Computed values

Mg2Pd3Sb (No. 164) | OFR2 | density of states within about 0.2 eV of the Fermi level: 0.370 states/eV per atom
InGa3AsSb3 (No. 156), at the lattice parameters of InGa3PSb3 | PBEsol | density of states within about 0.2 eV of the Fermi level: 0.071 states/eV per atom
TiRh5 (No. 65) | r²SCAN | density of states within about 0.2 eV of the Fermi level: 1.002 states/eV per atom
CaLaRu2Sn2 (No. 99), +4.5% biaxial strain in (001), no Poisson relaxation | rev-vdW-DF2 | density of states within about 0.2 eV of the Fermi level: 0.641 states/eV per atom | energy relative to the unstrained cell: 53.69 meV/atom | mean in-plane stress, positive in tension: 7.015 GPa
Mo2Cu (No. 139), at the lattice parameters of Mo2Al | HSE06 | density of states within about 0.2 eV of the Fermi level: 0.720 states/eV per atom | mean Fermi velocity: 4.434 10⁵ m/s
LaAuZnGa2 (No. 119) | vdW-DF-cx | density of states within about 0.2 eV of the Fermi level: 0.364 states/eV per atom
TaAgAl (No. 129) | HSE06 | density of states within about 0.2 eV of the Fermi level: 0.371 states/eV per atom
NiAl2 (No. 189), at the lattice parameters of IrAl2 | LAK | density of states within about 0.2 eV of the Fermi level: 0.380 states/eV per atom
TiSi2-type TiGe2, (001) plane strained biaxially by +0.5% | optB86b-vdW | density of states within about 0.2 eV of the Fermi level: 0.370 states/eV per atom | energy relative to the unstrained cell: 0.497 meV/atom | mean in-plane stress, positive in tension: 1.110 GPa
TaWGe (P4/nmm) | WC | density of states within about 0.2 eV of the Fermi level: 0.682 states/eV per atom
rock-salt TaC (No. 225) | r2SCAN+SOC | density of states within about 0.2 eV of the Fermi level: 0.302 states/eV per atom | mean Fermi velocity: 9.907 10⁵ m/s | Drude plasma energy (mean over directions): 8.420 eV | resistivity times mean free path, ρλ (mean over directions): 7.006 10⁻¹⁶ Ω m²; vs experiment: plasma energy 7.9 eV (fit to optical phase data)
Ti4GaC2P (No. 187) | BLYP | density of states within about 0.2 eV of the Fermi level: 0.544 states/eV per atom
Nb2Ti2CN3 (P2/m), on the lattice of Nb2Mo2CN3 | PBEsol | density of states within about 0.2 eV of the Fermi level: 0.481 states/eV per atom
Ba2Sb (Fm-3m), on the lattice of Ba2As | r2SCAN+D3(BJ) | density of states within about 0.2 eV of the Fermi level: 0.641 states/eV per atom | mean Fermi velocity: 3.821 10⁵ m/s | Drude plasma energy (mean over directions): 2.623 eV | resistivity times mean free path, ρλ (mean over directions): 31.03 10⁻¹⁶ Ω m²
Mo2PdSi3 (Amm2), on the lattice of Mo2GeSi3 | r²SCAN | density of states within about 0.2 eV of the Fermi level: 0.720 states/eV per atom
Ta3Se2 (No. 139) | SCAN+rVV10 | density of states within about 0.2 eV of the Fermi level: 0.372 states/eV per atom
rock-salt ZrN, (110) plane strained biaxially by -0.8% | r²SCAN | density of states within about 0.2 eV of the Fermi level: 0.320 states/eV per atom | mean Fermi velocity: 10.48 10⁵ m/s | Drude plasma energy (mean over directions): 8.946 eV | resistivity times mean free path, ρλ (mean over directions): 6.670 10⁻¹⁶ Ω m² | energy relative to the unstrained cell: 2.333 meV/atom | mean in-plane stress, positive in tension: -4.033 GPa; vs experiment: ZrN (Fm-3m): plasma energy 8.08 eV (film, Drude-Lorentz fit to a published dielectric function)
AgInSn (No. 46) | LDA | density of states within about 0.2 eV of the Fermi level: 0.387 states/eV per atom
BaMgCu2 (No. 166), at the lattice parameters of BaMgAu2 | HSE06 | density of states within about 0.2 eV of the Fermi level: 0.467 states/eV per atom | mean Fermi velocity: 6.643 10⁵ m/s
WCo (No. 51) | LDA+SOC | density of states within about 0.2 eV of the Fermi level: 0.843 states/eV per atom | mean Fermi velocity: 3.712 10⁵ m/s
NbIrCo (No. 194), at a pressure of 8 GPa | optB86b-vdW | density of states within about 0.2 eV of the Fermi level: 0.785 states/eV per atom
MgScCu (No. 107) | optPBE-vdW | density of states within about 0.2 eV of the Fermi level: 0.795 states/eV per atom | mean Fermi velocity: 4.364 10⁵ m/s | shear modulus (Hill average): 34.06 GPa | Young's modulus (Hill average): 85.65 GPa | elastic constant C11: 95.92 GPa | elastic constant C12: 35.54 GPa
Ca2PdRh (No. 225) | revTPSS | density of states within about 0.2 eV of the Fermi level: 0.354 states/eV per atom
GaAl3N3As (No. 6), +1.6% strain along [100], no Poisson relaxation | r²SCAN | density of states within about 0.2 eV of the Fermi level: 0.050 states/eV per atom | energy relative to the unstrained cell: 2.991 meV/atom | uniaxial stress, positive in tension: 4.527 GPa